{"formula": "AgAl", "sg": "I41/amd, tetragonal", "xc": "rev-vdW-DF2", "average volume per atom [A^3/atom]": 17.0, "measured": "AgAl (R-3m): volume 17.18 Å³/atom (diffraction)"}